PBEsol run on tetragonal Ir3Fe (P4/mmm, tetragonal), Sb substitutional on Ir (site 2 of 2), sublattice concentration 1/24 finished: cell parameter a = 3.795 angstrom, c = 3.765 angstrom, mean dopant–neighbour distance over the 12 closest atoms = 2.735 angstrom, relative variation of the volume per atom = 1.402 %
PBEsol run on orthorhombic Ni3Co (Imm2, orthorhombic) finished: ν_VRH = 0.315, polycrystalline P-wave velocity = 6.238 km/s, v_t (polycrystal) = 3.243 km/s, θ_D from elastic constants = 494.8 K
PBEsol run on monoclinic CoGe2(100) (C2/m, monoclinic), 3.6-Å-thick slab finished: surface formation energy = 1.3 J m⁻²
optPBE-vdW run on tetragonal CuPtZr4 (I422, tetragonal) finished: average DOS within approximately ±0.2 eV of the Fermi level = 1.088 states/eV per atom
PBEsol run on tetragonal TaNa2CsS4 (I-42m, tetragonal) (remark: doubtful) finished: harmonic average of the effective mass of holes over crystal directions = 1.452 m_0
r²SCAN run on B2 FeSi(110), 9.7-Å-thick slab finished: average DOS within approximately ±0.2 eV of the Fermi level = 0.362 states/eV per atom
PBEsol run on Y2Ge3N4O3, (100) film, ca. 8 Å thick, in the ordered crystal's own setting, outermost N sites occupied by As finished: electron affinity χ = 5.0 eV
BLYP run on orthorhombic GeSi2 (Pmna, orthorhombic), Al substitutional on Si (next to 4 Si), sublattice concentration 1/16 (remark: doubtful: it includes the strain energy of another functional's geometry) finished: substitution energy = 0.2 eV
PET-OMAD-S (machine-learned potential) run on Hf4C3S (P63/mmc), neutral C vacancy (site 1 of 2), 48-atom cell, from the pure elements finished: energy of formation = 1.7 eV
PBEsol run on NaCl-type AgF finished: average volume per atom = 15 Å3/atom; vs experiment: volume 14.89 Å³/atom (diffraction)
TM run on triclinic HgZn2Se3 (P1, triclinic) (remark: doubtful: it includes the strain energy of another functional's geometry) finished: formation energy per atom = -0.4 eV atom⁻¹
r²SCAN run on Cu2CrS4, sheet finished: electron affinity χ = 5.1 eV
r²SCAN+SOC run on BaZnAlSi2 (I-4m2) finished: formation energy per atom = -0.3 eV atom⁻¹
r²SCAN run on trigonal Ti2ZrN3 (P-3m1, trigonal), neutral missing Zr atom, cell size N_atoms = 48 finished: average DOS within approximately ±0.4 eV of the Fermi level = 0.367 states/eV per atom
DD-r²SCANH run on trigonal BaKSb (P31m, trigonal), Sn substitutional on Sb (next to 3 Ba and 6 K), sublattice concentration 1/18 finished: theoretical maximum gap around the Fermi energy = 1.390 eV, theoretical highest occupied to lowest unoccupied eigenvalue gap = 1.390 eV, net μ_spin per cell = 1 μ_B, highest spin moment of any atom = 0.517 μ_B
PBEsol run on Ga5P4Sb (I-4) finished: v_t (polycrystal) = 3.225 km/s, θ_D from elastic constants = 382.8 K